PBEsol run on (11-20) MgLu surface (P-6m2), film thickness 6.5 Å finished: mean distance to the nearest neighbour = 3.194 Å, distance between the film's outermost nuclei = 4.962 Å, shortest distance between two atoms = 3.167 Å
PBE run on TiCuSb (P6_3/mmc), Nb_Ti defect, substituted fraction x = 1/12 finished: lattice constant a = 4.541 Å, lattice constant c = 5.748 Å, mean distance from the doped site to its 14 nearest neighbours = 2.971 Å, change in volume per atom = 0.127 %
PBEsol run on IrNi2Cu (Pmmm) finished: volume = 11.7 Å³ per atom
PBE0 run on cotunnite-type calcium hydride (Pnma), neutral V_H defect (11-fold site), 24 atoms/cell (remark: doubtful) finished: calculated widest gap near the Fermi level = 2.168 eV, calculated gap between filled and empty levels = 1.998 eV, net spin moment of the cell = 1 μB, largest spin moment on one atom = 0.042 μB
PBE run on HfTa3C4 (Pm-3m), O substituting for C (next to 2 Hf and 4 Ta), 1 in 16 finished: density of states within about 0.4 eV of the Fermi level = 0.313 states/eV per atom
HSE06@PBE run on HfO2 (Pca21), (010) surface, 10.1 Å film finished: calculated smallest direct gap = 5.316 eV [measured: bulk HfO2 (monoclinic, P21/c): smallest direct gap = 5.61 eV (powder, 300 K, diffuse reflectance)]
SevenNet-0 (machine-learned potential) run on ScGe2SbTe5 (P3m1), In_Ge defect (site 1 of 2), substituted fraction x = 1/8 (remark: doubtful: it includes the strain energy of another functional's geometry) finished: substitution energy = -0.29 eV
EAM (force field) run on (010) TiW surface (Cmmm), film thickness 9.0 Å finished: surface energy = 1.93 J/m²
PBEsol run on InTe (Fm-3m), neutral O interstitial, 32-atom cell, In-rich finished: formation energy = -0.75 eV
r²SCAN+D4 run on (001) Th2CeO6 surface (Immm), film thickness 17.5 Å finished: calculated smallest direct gap = 1.982 eV
PBE run on MgPb (Pmma) finished: mean Fermi velocity = 11.35 10⁵ m/s
PBEsol run on InGaSb2 (Cm), (010) surface, 8.5 Å film finished: surface energy = 0.43 J/m²
MEAM (force field) run on MnFe2Co (P4mm) finished: shear modulus (Hill average) = 64.43 GPa, Young's modulus (Hill average) = 172.4 GPa, elastic constant C11 = 207.5 GPa, elastic constant C12 = 167.6 GPa, elastic constant C13 = 152.3 GPa, elastic constant C33 = 241.3 GPa
PBE0 run on Y4MgZnSe8 (F-43m) (remark: doubtful: it includes the strain energy of another functional's geometry) finished: energy of mixing from Y2ZnSe4 and Y2MgSe4 in the Fd-3m structure = 1.037 meV/atom
revTPSS run on zinc selenide, (110)-oriented film, thickness ~10 Å, O replacing the outermost Se atoms finished: ionization potential = 5.22 eV
rSCAN run on GaAlN2 (R3m), (11-20) surface, 6.3 Å film (remark: doubtful: it includes the strain energy of another functional's geometry) finished: surface energy = 2.19 J/m²